Benchmark for Cr3GeN (P-421m)

Lattice constant c
- calculated, GGA-PBE: 3.994 Å
- lab: 4.012 Å (diffraction)

Lattice constant a
- calculated, GGA-PBE: 5.294 Å
- lab: 5.375 Å (diffraction)

Volume
- calculated, GGA-PBEsol: 10.81 Å³/atom
- calculated, PET-MAD-S 1.6 (machine-learned potential): 10.94 Å³/atom
- calculated, GGA-PBE: 11.2 Å³/atom
- calculated, r2SCAN+rVV10: 12.41 Å³/atom
- calculated, r2SCAN meta-GGA: 12.57 Å³/atom
- lab: 11.59 Å³/atom (diffraction)